Simulation summary

## Ba2IrPt3Ge4 [P-4m2, #115], Cs dopant on a Ba site (Cs_Ba), 1 out of 8
optB88-vdW results
remark: doubtful: the cells may differ in a second way, such as a distortion that only some of them made, so their differences needn't come from the stated change
electronic density of states near the Fermi level (within about 0.4 eV): 0.554 states/eV per atom

## TaNb2N3 [P-3m1, #164], Bi dopant on a Nb site (Bi_Nb) (site 1 of 2), 1 out of 16
optB88-vdW results
electronic density of states near the Fermi level (within about 0.4 eV): 0.241 states/eV per atom

## Mo6IrCu [Pm-3, #200], Li dopant on a Cu site (Li_Cu), 1 out of 4
DFT-PBEsol results
electronic density of states near the Fermi level (within about 0.4 eV): 0.973 states/eV per atom

## Ti2Ni [Fd-3m, #227], Ag dopant on a Ni site (Ag_Ni), 1 out of 8
DFT (LDA) results
electronic density of states near the Fermi level (within about 0.4 eV): 1.479 states/eV per atom

## Ti2MnFe [Fm-3m], neutral Mn-on-Ti antisite, 32-atom cell
r2SCAN+rVV10 results
remark: doubtful
electronic density of states near the Fermi level (within about 0.4 eV): 0.746 states/eV per atom
spin polarisation near the Fermi level: -35.32 %
net spin magnetisation per cell: 13.28 μ_B
maximum spin magnetic moment on a single atom: 3.262 μ_B

## ZrNbV4 [F-43m, #216]
r2SCAN+rVV10 results
electronic density of states near the Fermi level (within about 0.4 eV): 1.575 states/eV per atom

## awaruite (Ni3Fe)
DFT-PBEsol results
electronic density of states near the Fermi level (within about 0.4 eV): 0.863 states/eV per atom
spin polarisation near the Fermi level: -59.82 %
maximum spin magnetic moment on a single atom: 2.871 μ_B
measured: ordered moment = 2.75 μB (for Fe, neutron diffraction)

## Fe2AlGe [P4/mmm, #123]
DFT-r2SCAN results
electronic density of states near the Fermi level (within about 0.4 eV): 0.759 states/eV per atom
spin polarisation near the Fermi level: -27.76 %
maximum spin magnetic moment on a single atom: 0.162 μ_B

## Nb2Mn3Ge [R-3m], neutral Ge-on-Nb antisite, 24-atom cell
DFT (LDA) results
electronic density of states near the Fermi level (within about 0.4 eV): 1.154 states/eV per atom
spin polarisation near the Fermi level: 36.07 %
maximum spin magnetic moment on a single atom: 1.095 μ_B

## Ca4Ag3Ge [R-3m, #166], neutral interstitial B atom (B_i), calculated in a cell of 32 atoms
DFT-PBEsol results
electronic density of states near the Fermi level (within about 0.4 eV): 0.464 states/eV per atom

## L12 Fe3Ga
HSE12 results
remark: doubtful: the run may have ended in a false, metastable or unconverged electronic or spin state
electronic density of states near the Fermi level (within about 0.4 eV): 0.510 states/eV per atom
spin polarisation near the Fermi level: -55.74 %

## La3Ti4O12 [Amm2], neutral H interstitial, 38-atom cell
DFT-HSE06 results
electronic density of states near the Fermi level (within about 0.4 eV): 0.235 states/eV per atom

## PtAl2In2Ga [P-4m2, #115]
DFT-HSE06 results
electronic density of states near the Fermi level (within about 0.4 eV): 0.265 states/eV per atom
Hill shear modulus: 29.50 GPa
Young's modulus (Voigt–Reuss–Hill average): 78.85 GPa
VRH Poisson's ratio: 0.337
longitudinal wave velocity of the polycrystalline aggregate: 4.019 km/s
isotropic aggregate V_S: 1.995 km/s

## TaRh2Al [I4/mmm, #139]
DFT-HSE06 results
electronic density of states near the Fermi level (within about 0.4 eV): 0.187 states/eV per atom

## La3HfSb5 [P6_3/mcm, #193], Y dopant on a La site (Y_La), 1 out of 12
DFT-HSE06 results
electronic density of states near the Fermi level (within about 0.4 eV): 0.246 states/eV per atom

## Pd8Si2P [P-1, #2]
DFT-PBEsol results
electronic density of states near the Fermi level (within about 0.4 eV): 0.320 states/eV per atom

## NbPt6Sn [P4/mmm, #123], neutral missing Pt atom (V_Pt) (next to 4 Nb and 8 Pt), calculated in a cell of 32 atoms
r2SCAN+D3(BJ)-ATM results
electronic density of states near the Fermi level (within about 0.4 eV): 0.518 states/eV per atom

## Ir, substitutional Mo dopant (Mo_Ir), 1 out of 27
DFT-r2SCAN results
electronic density of states near the Fermi level (within about 0.4 eV): 0.781 states/eV per atom

## Zr5MnSb3 [P6_3/mcm, #193], Ti dopant on a Zr site (Ti_Zr) (8-fold site), 1 out of 20
r2SCAN+rVV10 results
electronic density of states near the Fermi level (within about 0.4 eV): 0.669 states/eV per atom
spin polarisation near the Fermi level: -6.98 %
maximum spin magnetic moment on a single atom: 3.262 μ_B

## L12 Fe3Ge
DFT-PBEsol results
electronic density of states near the Fermi level (within about 0.4 eV): 0.936 states/eV per atom
maximum spin magnetic moment on a single atom: 2.147 μ_B
measured: ordered moment = 2.2 μB (for Fe, by magnetisation measurements)

## ZrMo3S8 [P-6m2, #187]
DFT-r2SCAN results
electronic density of states near the Fermi level (within about 0.4 eV): 0.133 states/eV per atom

## Ti4MoIr3 [Fmmm]
DFT-PBEsol results
electronic density of states near the Fermi level (within about 0.4 eV): 0.604 states/eV per atom

## AgCu2 [I4/mmm, #139]
r2SCAN+D4 results
electronic density of states near the Fermi level (within about 0.4 eV): 0.288 states/eV per atom

## BaPd3Ga4 [P4/mmm, #123], Zn dopant on a Ga site (Zn_Ga), 1 out of 16
HISS results
electronic density of states near the Fermi level (within about 0.4 eV): 0.344 states/eV per atom

## Pd2Si [P-62m, #189]
DFT-HSE06 results
electronic density of states near the Fermi level (within about 0.4 eV): 0.168 states/eV per atom
Young's modulus (Voigt–Reuss–Hill average): 167.4 GPa
c11: 268.0 GPa
c12: 176.0 GPa
c13: 171.4 GPa
c33: 216.5 GPa

## NpSi3 [P4/mmm, #123]
optB88-vdW results
electronic density of states near the Fermi level (within about 0.4 eV): 1.121 states/eV per atom
maximum spin magnetic moment on a single atom: 2.326 μ_B

## GeSbTe3 [C2/m, #12]
DFT-r2SCAN results
electronic density of states near the Fermi level (within about 0.4 eV): 0.355 states/eV per atom

## Ca2BiS [R-3m, #166], P dopant on a S site (P_S), 1 out of 7
DFT (LDA) results
electronic density of states near the Fermi level (within about 0.4 eV): 0.161 states/eV per atom

## TaMo3Se8 [P-6m2, #187], Br dopant on a Se site (Br_Se) (site 4 of 4), 1 out of 24
r2SCAN+rVV10 results
electronic density of states near the Fermi level (within about 0.4 eV): 0.361 states/eV per atom

## Ti5In3 [P6_3/mcm, #193], Mg dopant on an In site (Mg_In), 1 out of 12
DFT-PBEsol results
electronic density of states near the Fermi level (within about 0.4 eV): 1.261 states/eV per atom

## FeSi-type PdAl, Nb dopant on an Al site (Nb_Al), 1 out of 16
MS2 results
electronic density of states near the Fermi level (within about 0.4 eV): 0.214 states/eV per atom

## HfTiGe [P4/nmm, #129], neutral interstitial O atom (O_i), calculated in a cell of 24 atoms
r2SCAN-L results
electronic density of states near the Fermi level (within about 0.4 eV): 0.659 states/eV per atom